Q: What does AM05 give for Cd1 Hg2 S4 Zn1 (space group Pm, no. 6) (2/2 superlattice) (remark: doubtful: it includes the strain energy of another functional's geometry)?
A: The energy of formation is -0.42 eV per atom.

Task: estimate the HSE06 hybrid DFT result for Al1 Se1 (space group I4/mmm, no. 139).
Answer: density 4.427 g/cm³, mean distance to the nearest neighbour 2.465 Å, lattice constant a 3.842 Å, lattice constant c 10.77 Å and mean distance from Se to its 5 nearest neighbours 2.682 Å

Task: estimate the LAK result for Ga1 Ir1 (space group Pnma, no. 62).
Answer: density of states within about 0.4 eV of the Fermi level 0.473 states/eV per atom

Task: estimate the DFT (PBEsol) result for Au1 Cu1 Hf2 Sc4 (space group Pmmm, no. 47) (2/2 superlattice).
Answer: density of states within about 0.4 eV of the Fermi level 1.112 states/eV per atom

Q: What does DFT (PBEsol) give for Ga1 O1 P1 Zn1 (space group Pmc21, no. 26)?
A: The reflectance at 589 nm is 25.76 %, the refractive index at 589 nm is 2.926, the extinction coefficient at 589 nm is 0.594, the refractive index at 193 nm is 1.877 and the extinction coefficient at 193 nm is 2.215.

Task: estimate the HSE06+BSE result for Ca2 O6 Si1 Zr1 (space group P4/mmm, no. 123) (1/1 superlattice).
Answer: binding energy of the lowest direct exciton 0.652 eV, energy of the lowest bright exciton 4.846 eV and refractive index at 589 nm with excitons 2.105

Q: What does HSE06 hybrid DFT give for Ca2 Ge1 O6 Si1 (space group Fm-3m, no. 225) (1/1 superlattice)?
A: The volume is 9.7 Å³ per atom.

Q: What does DFT-LDA give for Ag1 Al1 (space group P-3m1, no. 164) (2/2 superlattice)?
A: The volume is 15.9 Å³ per atom.
Experiment gives Ag1 Al1 (R-3m) a volume of 17.18 Å³/atom (diffraction).

Task: estimate the r2SCAN+rVV10 result for MoTaO4 (space group P2/m) (remark: doubtful: it includes the strain energy of another functional's geometry).
Answer: energy of formation -2.33 eV per atom

Q: What does PET-OMAD-S+D3(BJ) (machine-learned potential) give for Al2 Br2 S1 Se1 (space group Pm, no. 6)?
A: The volume is 24.5 Å³ per atom.

Task: estimate the HSE06@PBE result for PbHfO3 (space group Amm2).
Answer: theoretical band gap 3.68 eV
When PbHfO3 (perovskite, Pbam) is measured, the band gap is 3.4 eV (optical measurement).

Task: estimate the PET-OMat-S (machine-learned potential) result for Ir1 Rh1 Ta1 Zn1 (space group I-4m2, no. 119).
Answer: bulk modulus 229 GPa

Q: What does mBEEF give for Bi1 Cu1 In2 Pd1 (space group P3m1, no. 156) (remark: doubtful: it includes the strain energy of another functional's geometry)?
A: The energy of formation is -0.16 eV per atom.

Task: estimate the DFT-LDA result for Ni1 Sb2 Sn1 (space group P3m1, no. 156).
Answer: theoretical band gap 0.00 eV

Task: estimate the DFT-LDA result for Co4Pt2Cu3Ni3 (space group Pmm2) (1 + 1 superlattice) (remark: doubtful: it includes the strain energy of another functional's geometry).
Answer: energy of formation 0.08 eV per atom

Q: What does PET-OMAD-S+D3(BJ) (machine-learned potential) give for Ge2 Hg2 S1 Se1 (space group Pmm2, no. 25) (1/1 superlattice)?
A: The energy of formation is -0.16 eV per atom.

Task: estimate the r2SCAN meta-GGA result for Cl5 K2 Ti1 (space group P4/mmm, no. 123).
Answer: density of states within about 0.4 eV of the Fermi level 0.260 states/eV per atom, spin polarisation near the Fermi level 99.99 % and largest spin moment on one atom 0.869 μB

Task: estimate the BEEF-vdW result for Co1 Cu2 Nb1 Ni1 Ti1 (space group P-3m1, no. 164) (2/2 superlattice).
Answer: energy of formation -0.05 eV per atom

Q: What does HSE06 hybrid DFT give for C1 Ge1 Si1 (space group I-4m2, no. 119) (remark: doubtful: it includes the strain energy of another functional's geometry)?
A: The energy of formation is 0.36 eV per atom.

Q: What does HSE06 hybrid DFT give for O8 Si2 Sn1 Zr1 (space group I-4, no. 82) (1/1 superlattice)?
A: The onset of strong absorption (10 per μm) is 5.495 eV, the reflectance at 589 nm is 10.39 %, the refractive index at 589 nm is 1.952, the extinction coefficient at 589 nm is 0.000, the refractive index at 193 nm is 2.245 and the extinction coefficient at 193 nm is 0.295.

Q: What does HSE06 hybrid DFT give for Ru3 Ta2 Ti2 W1 (space group P4/mmm, no. 123) (4/4 superlattice)?
A: The bulk modulus is 247 GPa.

Task: estimate the MACE-MPA-0 (machine-learned potential) result for Al1 Co4 Ga1 Nb2 (space group P4/nmm, no. 129) (2/2 superlattice).
Answer: shear modulus (Hill average) 61.09 GPa, Young's modulus (Hill average) 167.0 GPa, Poisson's ratio (Hill average) 0.367, longitudinal speed of sound in a polycrystal 5.937 km/s, transverse speed of sound in a polycrystal 2.721 km/s and elastic Debye temperature 387.9 K

Q: What does rSCAN give for Al5 Mo1 (space group P6322, no. 182)?
A: The density of states within about 0.4 eV of the Fermi level is 0.182 states/eV per atom.

Task: estimate the SevenNet-l3i5 (machine-learned potential) result for HfMn2Co2Zn (space group Imm2) (1 + 1 superlattice) (remark: not the ground state).
Answer: elastic Debye temperature 286.8 K

Task: estimate the MN12-SX result for Ni1 Pd2 Pt1 Si2 (space group P-4m2, no. 115) (1/1 superlattice).
Answer: theoretical band gap 0.00 eV

Task: estimate the r2SCAN meta-GGA result for Ga1 Hf2 Ni2 Pd2 Zn1 (space group P-4m2, no. 115) (2/2 superlattice) (remark: doubtful: the k-mesh, or the interpolation on it, may be too coarse).
Answer: lattice constant a 4.396 Å and lattice constant c 12.34 Å

Task: estimate the HISS result for CuPtAl3 (space group P2/m) (1 + 1 superlattice).
Answer: theoretical band gap 0.00 eV

Task: estimate the DFT (PBEsol) result for Mn1 Ni1 Zr8 (space group C2/m, no. 12) (1/1 superlattice).
Answer: energy of formation -0.08 eV per atom

Task: estimate the SCAN result for Ni1 Zn3 (space group I4/mmm, no. 139).
Answer: reflectance at 589 nm 52.63 %, refractive index at 589 nm 3.337, extinction coefficient at 589 nm 3.061, refractive index at 193 nm 0.732 and extinction coefficient at 193 nm 2.066

Q: What does SevenNet-l3i5+D3(BJ) (machine-learned potential) give for Cd2Hg2SeTe3 (space group P3m1) (2 + 2 superlattice)?
A: The shear modulus (Hill average) is 9.81 GPa, the Young's modulus (Hill average) is 27.16 GPa, the elastic constant C11 is 52.28 GPa, the elastic constant C12 is 37.27 GPa, the elastic constant C13 is 26.88 GPa and the elastic constant C33 is 66.69 GPa.

Q: What does DFT (PBEsol) give for Ag1 La4 Mg1 Pb2 (space group P4/mmm, no. 123) (1/1 superlattice)?
A: The density of states within about 0.4 eV of the Fermi level is 0.876 states/eV per atom, the shear modulus (Hill average) is 16.79 GPa, the Young's modulus (Hill average) is 45.44 GPa, the Poisson's ratio (Hill average) is 0.353, the longitudinal speed of sound in a polycrystal is 3.086 km/s and the transverse speed of sound in a polycrystal is 1.469 km/s.

Q: What does DFT (PBEsol) give for Hf1 Mg1 Pd1 Zr1 (space group P4mm, no. 99)?
A: The energy of formation is -0.41 eV per atom.